First-principles data

## Al$_{3}$Pd$_{2}$Sm [P6/mmm]
vdW-DF3-opt2 results
longitudinal wave velocity v$_{l}$: 5.38 km s⁻¹
transverse sound velocity: 3.00 km s⁻¹
Debye temperature θ$_{D}$: 381 K

## AuBe5-type ZrNi5 [F-43m]
revPBE results
longitudinal wave velocity v$_{l}$: 5.83 km s⁻¹
transverse sound velocity: 3.16 km s⁻¹
Debye temperature θ$_{D}$: 449 K
observed: Debye temperature 485 K (AuBe5 type)

## α-Zr [P63/mmc]
revPBE results
aggregate shear modulus: 35.9 GPa
aggregate Young's modulus: 95.1 GPa
isotropic transverse contraction ratio: 0.325
elastic stiffness constant C$_{11}$: 143 GPa
elastic stiffness constant C$_{12}$: 59.9 GPa
elastic stiffness constant C$_{13}$: 62.7 GPa
observed: shear modulus 34.5 GPa (hcp), Young's modulus 94.5 GPa (hcp, average), Poisson's ratio 0.35 (298 K, grade 702, commercial purity), C11 143.68 GPa (hcp, single crystal, 298 K), C12 74 GPa (experimental value quoted from Landolt-Börnstein), C13 65.88 GPa (α (hcp), single crystal, 298 K, adiabatic)

## calcite-type ZnCO$_{3}$
HSE06+D3 results
elastic stiffness constant C$_{33}$: 165 GPa
elastic stiffness constant C$_{44}$: 46.9 GPa
elastic stiffness constant C$_{66}$: 76.2 GPa

## cubic spinel In$_{2}$CdO$_{4}$, r2SCAN-optimized structure
evGW0 results
calculated minimum direct band gap: 2.97 eV

## Bi12TiO20 [I23]
r2SCAN+D4 results
atomic volume: 15.9 A^3/atom
observed: volume 16.09 Å³/atom (293 K, diffraction)

## MgO [Fm-3m], on the r2SCAN structure
G0W0 and the Bethe-Salpeter equation, for the lowest exciton, which may be dark or indirect results
calculated E$_{g}$^opt: 7.66 eV
observed: band gap 7.83 eV

## defect chalcopyrite HgGa2S4 [I-4]
r2SCAN-L results
a: 5.613 Å
length of lattice vector c: 10.252 Å
observed: a = 5.507, c = 10.23 Å (defect chalcopyrite, 298 K)

## α-Bi
BEEF-vdW results
a: 4.624 Å
length of lattice vector c: 12.593 Å
observed: a = 4.546, c = 11.86 Å (hex)

## Mo$_{2}$BC [Cmcm]
BEEF-vdW results
a: 3.108 Å
b-axis length: 17.489 Å
length of lattice vector c: 3.073 Å

## A-type Pr2O3 [P-3m1], on the r2SCAN structure
DD-r2SCANH results
remark: 4f levels left out
calculated minimum direct band gap: 6.36 eV

## Pb$_{2}$V$_{3}$O$_{18}$Se$_{5}$ [Pnma]
DFT (LDA) results
calculated minimum direct band gap: 0.74 eV

## V$_{4}$KO$_{10}$ [Cmcm]
AM05 results
spin moment at the V site: 0.00 Bohr magnetons

## Yb2CdS4 [Fd-3m]
B3LYP results
a: 11.263 Å
observed: a = 11.068 Å (spinel)

## cubic NaClO$_{3}$
rev-vdW-DF2 results
K$_{0}$: 29 GPa
observed: bulk modulus 26 GPa (single crystal, 298 K, from single-crystal elastic constants)

## Ti4O7 [P-1]
r2SCANh results
atomic volume: 10.5 A^3/atom
observed: volume 10.60 Å³/atom (diffraction)